Computed values

## Sr4Mg2SbAs3 in Cm
PBEsol results
bulk modulus: 41 GPa

## TlMn₂AgTe₄ in I4̄2m, no. 121
HSE06 results
mass density: 5.738 g/cm^3
avg. NN distance r_NN: 2.780 angstrom
lattice constant a: 6.490 angstrom
unit-cell edge length c: 12.81 angstrom
Tl-site bond length averaged over the 4 nearest neighbours: 2.867 angstrom

## InZrSeS in R3m, no. 160
PBEsol results
elastic constant C13: 16.62 GPa
elastic constant C33: 67.66 GPa
elastic constant C44: 14.64 GPa
VRH Poisson's ratio: 0.268
longitudinal acoustic velocity (polycrystalline average): 3.583 km s⁻¹
shear sound speed (polycrystalline): 2.017 km s⁻¹

## NbAlO₄ in F4̄3m, no. 216
SCAN+rVV10 results
formation enthalpy: -3.05 eV/atom

## Zn₂MgCaSr₂N₄ in Amm2, no. 38
GLLB-SC results
reciprocal of the direction-averaged inverse hole effective mass: 0.850 m0

## GaZn₂PN₄ in I4̄, no. 82, (001)-plane biaxial strain: +2%
PBEsol+U results
mean atomic volume: 10.3 A^3/atom

## GaKSiS₄ in I4̄, no. 82
r2SCAN+D3(BJ) results
static ε_r: 7.1

## TiSi in P4/mmm, no. 123
PBEsol results
density of states within about 0.2 eV of the Fermi energy: 0.498 states/eV per atom
mean Fermi velocity ⟨v_F⟩: 4.996 10⁵ m/s

## wurtzite BeS, (112̄0)-plane biaxial strain: +1.5%
PBEsol on HSE06 bands + SOC results
remark: doubtful
electron mobility (directional average, 300 K): 444.1 cm²/(V s)
electron mobility at room temperature averaged over directions in the strained plane: 475.5 cm²/(V s)
electron drift mobility at room temperature, perpendicular to the strain plane: 381.2 cm²/(V s)

## AlInMgSe₄ in I4̄, no. 82, (110)-plane biaxial strain: +1.5%
PBEsol results
remark: without LO-TO splitting
highest phonon wavenumber at q = 0 (without LO–TO splitting): 358 1/cm

## rhombohedral FeLaO₃, at p = 5 GPa
HISS results
maximum atom-resolved spin moment: 4.230 μ_B
experiment: FeLaO3 (Pnma): ordered moment = 4.4 μB (for Fe, at 110 K, by neutron diffraction, on a polycrystal)

## Ca₃SrK₂Rb₂Sb₄ in Fmm2, no. 42
r2SCAN+D3(BJ) results
mean electronic dielectric constant ε_∞: 5.438
direction-averaged n(0): 2.332

## Ca2SnGeS4 in P2/m
r2SCAN results
formation enthalpy: -1.31 eV/atom

## CdSrO₂ in R3̄m, no. 166
PBEsol results
softest optical mode frequency at q = 0 (negative if unstable): 96.74 1/cm
mean electronic dielectric constant ε_∞: 4.897
direction-averaged n(0): 2.213
n_e − n_o: -0.080

## In₃IrLa in I4mm, no. 107
r2SCAN results
remark: doubtful: it relaxed to a cell whose proportions differ from the given one's by over 8%
mean atomic volume: 24.6 A^3/atom

## Hf3Ga in Pm-3n
r2SCAN results
mean atomic volume: 20.0 A^3/atom